Calculated properties

[derived from a Pourbaix diagram (r2SCAN+U, with tabulated energies of ions and oxides)] MnNbO4 (manganese niobium oxide) [No. 2]: maximum aqueous decomposition free energy per manganese atom between 1.23 and 1.8 V at pH 0 = 1.42 eV